Computed values

Task: estimate the GW (G0W0 from r²SCAN) result for Th3Pt3Bi4 [I-43d, #220] (start: r²SCAN).
Answer: theoretical bandgap energy 0.99 eV

Q: What does HSE give for NaAu3O2 [Ibam]?
A: The mean atomic volume is 16.4 Å^3/atom.

Q: What does r²SCAN give for Na3CdNi4O8 [C2/m, #12]?
A: The mean atomic volume is 10.1 Å^3/atom.

Task: estimate the r²SCAN result for Ce3Pd3Bi4 [I-43d].
Answer: E_f -0.89 eV/atom

Task: estimate the GGA-PBE result for LiPdAl2 [Fm-3m, #225].
Answer: shear modulus 54 GPa and Young modulus 139 GPa

Q: What does GGA-PBE give for K2PdH2 [Immm, #71]?
A: The E_f is -0.02 eV/atom.

Task: estimate the r²SCAN+rVV10 result for kermesite (Sb2OS2) [P-1, #2].
Answer: ρ 4.83 g/cm³, formation energy with respect to competing phases -5 meV/atom and cohesive energy of the solid 3.62 eV/atom
Experiment gives it a density of 4.68 g/cm³ (kermesite).

Task: estimate the r²SCAN+U result for Ba2NiO4 [Pmn21, #31].
Answer: theoretical bandgap energy 0.53 eV

Q: What does r²SCAN+U+rVV10 give for TiIBr2 [C2/m, #12]?
A: The mean atomic volume is 31.6 Å^3/atom.

Task: estimate the r²SCAN+rVV10 result for KAlF4 [P4/mbm, #127].
Answer: ρ 3.09 g/cm³, formation energy with respect to competing phases -2 meV/atom and cohesive energy of the solid 5.06 eV/atom

Task: estimate the r²SCAN result for Li4Ni3H12 [Im-3m, #229].
Answer: E_f -0.26 eV/atom

Q: What does r²SCAN give for RbNiSnO4 [P21/m, #11]?
A: The total magnetic moment per atom is 0.14 μ_B/atom.

Task: estimate the r²SCAN result for Na4SiO4 [P42/nmc, #137].
Answer: mean atomic volume 12.1 Å^3/atom
When Na4SiO4 (P-1) is measured, the volume is 12.71 Å³/atom (diffraction).

Task: estimate the GGA-PBE result for Ta4Re3Cu [Im-3m, #229].
Answer: ρ 17.22 g/cm³, cohesive energy of the solid 7.70 eV/atom and D(E_F) 0.32 per eV per atom

Task: estimate the r²SCAN result for paramontroseite VO2.
Answer: mean atomic volume 10.5 Å^3/atom
In the lab, it shows a volume of 11.21 Å³/atom (diffraction).

Task: estimate the r²SCAN result for EuGe2 [P-3m1].
Answer: total magnetic moment per atom 0.00 μ_B/atom

Task: estimate the GGA-PBE result for CaNd2S2F4 [I4/mmm, #139].
Answer: shear modulus 47 GPa and Young modulus 121 GPa

Q: What does r²SCAN give for Pt3Ga [P4/mbm]?
A: The ρ is 18.17 g/cm³, the formation energy with respect to competing phases is -41 meV/atom, the cohesive energy of the solid is 5.45 eV/atom and the D(E_F) is 0.54 per eV per atom.

Q: What does r²SCAN+rVV10 give for U2O3Cl4 [P2/m, #10]?
A: The max. atomic moment is 0.89 Bohr magnetons, the saturation magnetisation μ_0M_s is 0.00 T and the min(E_non-FM) − E_FM is -12 meV per magnetic atom.

Task: estimate the GGA-PBE result for ErVB4 [Cmmm] (remark: 4f levels left out).
Answer: theoretical bandgap energy 0.00 eV

Q: What does r²SCAN give for KCu(CN)2 [C2/m, #12]?
A: The theoretical E_g (direct) is 3.54 eV.

Task: estimate the r²SCAN result for LaGdAl4 [F-43m].
Answer: max. atomic moment 7.33 Bohr magnetons, saturation magnetisation μ_0M_s 0.70 T, absolute value of the spin polarization at E_F 32 % and min(E_non-FM) − E_FM 18 meV per magnetic atom

Q: What does r²SCAN+rVV10 give for AgSbF6 [R-3]?
A: The mean atomic volume is 14.8 Å^3/atom.
Experiment gives AgSbF6 (Ia-3) a volume of 14.93 Å³/atom (diffraction).

Q: What does r²SCAN+U give for BaMnIrO6 [Ima2, #46]?
A: The theoretical bandgap energy is 0.00 eV.

Q: What does r²SCAN give for Be3BN3 [P63, #173]?
A: The total magnetic moment per atom is 0.00 μ_B/atom.

Task: estimate the HSEsol result for Cs2PtSb2 [Cmcm, #63].
Answer: total magnetic moment per atom 0.00 μ_B/atom

Q: What does r²SCAN give for RhSi [P21/c]?
A: The E_f is -0.82 eV/atom.
In experiments on RhSi (P213), the formation enthalpy is -122.17 kJ/mol, or -0.63312 eV/atom.

Q: What does HSE give for Tl3VO4 [I-42m]?
A: The theoretical bandgap energy is 1.02 eV.

Task: estimate the r²SCAN result for NaBiHgF6 [P3, #143].
Answer: total magnetic moment per atom 0.00 μ_B/atom

Task: estimate the r²SCAN+U result for NaMnFeF7 [C2/c, #15].
Answer: total magnetic moment per atom 0.00 μ_B/atom

Q: What does r²SCAN give for LaRuB4 [Cmmm, #65]?
A: The ρ is 7.03 g/cm³, the formation energy with respect to competing phases is 96 meV/atom, the cohesive energy of the solid is 6.35 eV/atom and the D(E_F) is 0.13 per eV per atom.

Q: What does r²SCAN give for ordered Rb0.5Li0.5OsO3 [P-31m, #162]?
A: The theoretical bandgap energy is 1.43 eV.